Simulation summary

formula; symmetry; case; theory; remark; result; observed
SrMn2Co2Al2Ge2; P4mm; double counting: fixed, kelvin: 600; r2SCAN+DMFT at 600 K with a fixed double counting; -; magnetic ions' share of the states at the poorer edge of the gap by DMFT, taken as 0 if there is no gap or a wide band sets it 0.00 %; -
AlO₅Sr₂Y; P2₁/c; -; DFT-r2SCAN; -; "density 4.88 g/cm³; energy above competing phases 27 meV/atom; cohesive energy 6.19 eV/atom"; -
MnS₆WZn₂; P1; -; r2SCAN+rVV10; -; "density 4.91 g/cm³; energy above competing phases 67 meV/atom; cohesive energy 4.21 eV/atom; states at Fermi level 0.08 per eV per atom"; -
Ag₂MoPd; P4/nmm; -; DFT-r2SCAN; -; net magnetic moment 0.00 μB/atom; -
V9Cr3Ni4; P42/mmc; -; DFT-r2SCAN; -; "shear modulus 108 GPa; Young's modulus 273 GPa"; -
B₃O₆Sb; C2; -; r2SCAN+rVV10; -; bulk modulus 63 GPa; -
GeInNi; Pnma; -; DFT-r2SCAN; -; net magnetic moment 0.00 μB/atom; -
Al₄CoFe; F222; -; DFT-r2SCAN; -; "density 4.82 g/cm³; energy above competing phases 86 meV/atom; cohesive energy 4.22 eV/atom; states at Fermi level 0.21 per eV per atom"; -
SmGdCrNiSi4; Pmmn; -; DFT-r2SCAN; 4f moments left out; "largest atomic moment 7.09 μB; magnetisation 0.00 T; size of the spin polarisation at Fermi level 0.00 %; lead of parallel spins over the best other order -135 meV per magnetic atom"; -
CdH₆O₁₂Pb₃Zn₂; P2₁/c; -; DFT-HSE06; -; computed band gap with spin-orbit coupling 1.73 eV; -
RhTe₂; C2/m; spin-unpolarized; r2SCAN+rVV10; -; volume 23.7 Å³/atom; RhTe2 (Pa-3): volume = 22.27 Å³/atom (diffraction)
CuO₃W; P-4; spin-unpolarized; DFT-r2SCAN; -; formation energy -1.72 eV/atom; -
TiV₈; I4/mmm; -; DFT-r2SCAN; -; "shear modulus 52 GPa; Young's modulus 137 GPa"; -
I₄N₃O₃YZr₄; Pmm2; -; r2SCAN+rVV10; -; volume 21.6 Å³/atom; -
Zr2Nb6Fe11; P-6m2; double counting: fixed, bands: pbesol, kelvin: 600; PBEsol+DMFT at 600 K with a fixed double counting; -; magnetic ions' share of the states at the poorer edge of the gap by DMFT, taken as 0 if there is no gap or a wide band sets it 0.00 %; -
As₂Au₂LaNa; Pnnm; -; DFT-r2SCAN; -; net magnetic moment 0.00 μB/atom; -